Calculations on AlGa2O6Sc (R3) with DFT-PBE yield a calculated band gap of 3.83 eV.

With DFT-PBE, we obtain for Si4Ge3C (P-43m) (-1.5% uniaxial strain along [111]) a calculated band gap of 0.00 eV.

Calculations on ordered Ga0.5Al0.5N (P3m1) (ε_biax = +4.5% in the (0001) plane, all other strains zero) with GLLB-SC yield a calculated band gap of 3.56 eV.

In the lab, Cl6Cs2Sn (Fm-3m) shows an optical gap of 4.39 eV (powder, UV-vis absorption edge). With HSEsol, we obtain for vacancy-ordered double perovskite Cl6Cs2Sn a calculated band gap of 3.91 eV.